| Formula | Space group | Theory | V/N [Å3/atom] | observed |
|---|---|---|---|---|
| Ga4Sr3Ba3 | Amm2 | r2SCAN meta-GGA | 37 | - |
| SnIn4Mg3 | C2/m | r2SCAN meta-GGA | 24 | - |
| TaCo2Te2 | Pnma | r2SCAN+rVV10 | 20 | - |
| DyTbTl2S4 | P2/m | r2SCAN+rVV10 | 26 | - |
| Cu3Mo4Y2C3 | C2/c | r2SCAN meta-GGA | 14 | - |
| Al3Au4MgSr2 | P-4m2 | r2SCAN meta-GGA | 22 | - |
| C6H10O3 | P-1 | r2SCAN+rVV10 | 8 | volume = 8.64 Å³/atom (153 K, diffraction) |
| InY3C | Pm-3m | r2SCAN meta-GGA | 24 | - |
| Na2TbMoO8P | Ibca | r2SCAN meta-GGA | 14 | - |
| GaAuNp | P63/mmc | r2SCAN meta-GGA | 22 | - |
| Pt3Pd2Ti3 | Immm | r2SCAN meta-GGA | 15 | - |
| RuPdPt14 | P4/mmm | r2SCAN meta-GGA | 15 | - |
| CsMoO6P | Fddd | r2SCAN meta-GGA | 16 | volume = 15.39 Å³/atom (diffraction) |
| NpNa2KF6 | R3 | r2SCAN meta-GGA | 16 | - |
| Al3Au5 | P4/mmm | r2SCAN meta-GGA | 16 | - |
| C3H4N4Na2O7 | C2/c | r2SCAN+rVV10 | 10 | volume = 10.78 Å³/atom (296 K, diffraction) |
| Al2InZr2 | P4/mbm | r2SCAN meta-GGA | 20 | - |
| MnRhS4 | P21/c | r2SCAN meta-GGA | 14 | - |
| Pd7AuP2 | I4/mmm | r2SCAN meta-GGA | 15 | - |
| Ba4AsSe3 | I4/mmm | r2SCAN+rVV10 | 36 | - |
| (H3O)Cr(H5O2)F5·2H2O | Pc | r2SCAN+U+rVV10 | 8 | - |
| Ga2Co3La | P6/mmm | r2SCAN meta-GGA | 16 | - |
| LiIn3Cl6 | Fm-3m | r2SCAN+rVV10 | 25 | - |
| PdZr2Sc | I4/mmm | r2SCAN meta-GGA | 21 | - |
| CaSc4 | I4/mmm | r2SCAN meta-GGA | 28 | - |
| Pd2BaF6 | I4/mmm | r2SCAN meta-GGA | 16 | - |
| TlGeBrF2 | P21/m | r2SCAN+rVV10 | 23 | - |
| C13H11ClO4 | P-1 | r2SCAN+rVV10 | 10 | - |
| NdIr4B4 | P42/n | r2SCAN meta-GGA | 13 | volume = 12.81 Å³/atom (diffraction) |
| SmKSe4 | P4/nbm | r2SCAN+rVV10 | 27 | - |
| PdSCl2 | P-1 | r2SCAN+rVV10 | 22 | - |
| Cu11Y3 | Immm | r2SCAN meta-GGA | 15 | - |